Computed values

tetragonal CoNi3Ge8 (space group P4/mmm, tetragonal) by SevenNet-l3i5 (machine-learned potential) -> bulk elastic modulus 101 GPa
LiMn4O8 (space group R-3m), +2% uniaxial strain along [0001] by DFT (PBEsol) -> average strain perpendicular to the loading direction -0.074 %
tetragonal Zr2Ni (space group I4/mcm, tetragonal), (001)-plane biaxial strain: +1.2% by EAM (force field) -> volume per atom 18.0 Å³/atom; vs measured: unstrained Zr2Ni (I4/mcm): volume 18.47 Å³/atom (diffraction)
trigonal La3LuO6 (space group P3m1, trigonal) by r2SCAN meta-GGA (remark: doubtful: it includes the strain energy of another functional's geometry) -> enthalpy of formation -3.77 eV atom⁻¹
MoReS4, sheet by DFT (PBE) -> workfunction 4.50 eV
trigonal Ge2Si (space group P3m1, trigonal) by GFN1-xTB (tight binding) -> bulk elastic modulus 74 GPa
rhombohedral Fe2Co4InAl (space group R-3m, rhombohedral), (0001)-plane biaxial strain: +2.4% by DFT-LDA -> net magnetization 1.28 Bohr magnetons per atom
trigonal BeCdNCl (space group P3m1, trigonal), at 5 GPa by DFT (PBEsol) -> lattice parameter along the a axis 3.507 Å, cell parameter along the c axis 5.926 Å, mass per unit volume 4.494 g/cm³, mean nearest-neighbour distance 1.851 Å
tetragonal BaSrZr2O6 (space group P4/mmm, tetragonal), (001)-plane biaxial strain: +3% by PET-MAD-S 1.6 (machine-learned potential) -> strain energy per atom 26.67 meV per atom, average of the two in-plane principal stresses (tension taken as positive) 9.168 GPa
tetragonal SnPbSi6 (space group P-42m, tetragonal) by MACE-MPA-0 (machine-learned potential) -> lowest optical phonon frequency at Γ (imaginary shown as negative) 61.03 cm⁻¹
ScGaN2 (space group P-4m2) by GW (G₀W₀@PBEsol) -> calculated lowest direct bandgap 3.764 eV
MgCd2Zn3O6 (space group C222), -1% biaxial strain in the (010) plane by DFT (PBE) -> effective mass of electrons 0.12 mₑ
Na2Mn2AsSb (space group P4mm) by PET-OMat-S (machine-learned potential) (remark: doubtful: it relaxed to a cell whose proportions differ from the given one's by over 8%) -> bulk elastic modulus 38 GPa
L12 NbCo3 by DFT (PBE) -> volume per atom 12.0 Å³/atom
orthorhombic Li2CoNiO4 (space group Imma, orthorhombic), Imma starting geometry no. 1 by r2SCAN meta-GGA -> net magnetization 0.12 Bohr magnetons per atom
trigonal Nb2CN (space group P-3m1, trigonal), P-3m1-ordered, unlike-pair fraction 8% by DFT (PBE) -> calculated band gap Eg 0.00 eV